We ran DFT-r2SCAN on the Zr-V-Mo compound ZrV$_{4}$Mo (F$\bar{4}$3m, cubic) and found that its volume per atom is 15.2 Å³/atom.
We ran MS0 on Sr2Zn2BiSbF2 (P4mm) and found that its volume per atom is 22.5 Å³/atom.
We ran r²SCAN+D3(BJ) on calcium tin fluoride (Ca$_{3}$SnF$_{2}$) (Cmcm, orthorhombic) and found that its volume per atom is 22.5 Å³/atom.
We ran DFT (LDA) on aluminum indium phosphide (Al$_{2}$InP$_{3}$) (P3m1, trigonal) and found that its volume per atom is 21.5 Å³/atom.
When Al4TeSeS2 (R3m) is calculated with rVV10, the volume per atom is 25.4 Å³/atom.
We ran SCAN+rVV10 on the Hf-Mo compound Hf$_{4}$Mo (R$\bar{3}$m, rhombohedral) and found that its volume per atom is 19.8 Å³/atom.
When ordered Sr$_{1.5}$Ca$_{0.5}$Li (P4/mmm, tetragonal) is calculated with DFT-HSE06, the volume per atom is 43.1 Å³/atom.
We ran optPBE-vdW on Ca$_{3}$SiO (Imma, orthorhombic) and found that its volume per atom is 21.1 Å³/atom. In the lab, Ca3SiO (Pnma) shows a volume of 20.98 Å³/atom (diffraction).
When Lu2PtAg (P4/mmm) is calculated with DFT-r2SCAN, the volume per atom is 20.9 Å³/atom.
When Heusler ZrNi$_{2}$Ga is calculated with HISS+SOC, the volume per atom is 13.8 Å³/atom. As measured, it has a volume of 14.21 Å³/atom (diffraction).
We ran vdW-DF3-opt1 on HfGe2 (Cmcm) and found that its volume per atom is 17.5 Å³/atom. As measured, it has a volume of 18.03 Å³/atom (diffraction).
When ordered SrS$_{0.5}$Se$_{0.5}$ (P4/mmm, tetragonal) (ε$_{biax}$ = -1.5% in the (110) plane) is calculated with DFT-PBEsol, the volume per atom is 27.5 Å³/atom.
When the Pt-Au compound PtAu$_{5}$ (C2/m, monoclinic) is calculated with DFT-PBEsol, the volume per atom is 16.6 Å³/atom.
When Sr2PdPtH8 (C2/m) is calculated with DFT-r2SCAN, the volume per atom is 12.3 Å³/atom.
When ordered Si$_{0.5}$Ge$_{0.1}$Sn$_{0.4}$ (I$\bar{4}$m2, tetragonal) (at 4 gigapascals) is calculated with OFR2, the volume per atom is 24.3 Å³/atom.
When Li4CaP2 (R-3m) is calculated with PET-OMat-S+D3(BJ) (machine-learned potential), the volume per atom is 15.5 Å³/atom.
When lithium scandium rhodium phosphide (LiScRhP) (F$\bar{4}$3m, cubic) is calculated with r²SCAN50, the volume per atom is 13.4 Å³/atom.
We ran DFT-r2SCAN on W8Hg (I4/mmm) (+1.2% uniaxial strain along [001]) and found that its volume per atom is 16.4 Å³/atom.
We ran r²SCAN+rVV10 on Ge2TeSe4S2 (C2) and found that its volume per atom is 24.0 Å³/atom.
We ran DFT-PBEsol on Na$_{4}$Ag$_{2}$Br$_{3}$Cl$_{3}$ (Amm2, orthorhombic) and found that its volume per atom is 23.0 Å³/atom.
We ran vdW-DF3-opt1 on La6SnSiC2 (Fm-3m) and found that its volume per atom is 27.0 Å³/atom.
We ran rVV10 on TeSe$_{2}$ (C2, monoclinic) (remark: doubtful: it relaxed to a cell whose proportions differ from the given one's by over 8%) and found that its volume per atom is 29.4 Å³/atom.
We ran DFT-HSE06 on the Ti-Mn-Rh-Pb compound TiMnRhPb (F$\bar{4}$3m, cubic) and found that its volume per atom is 15.3 Å³/atom.
We ran SevenNet-0 (machine-learned potential) on Rb2SO2F4 (I4/mmm) and found that its volume per atom is 18.3 Å³/atom.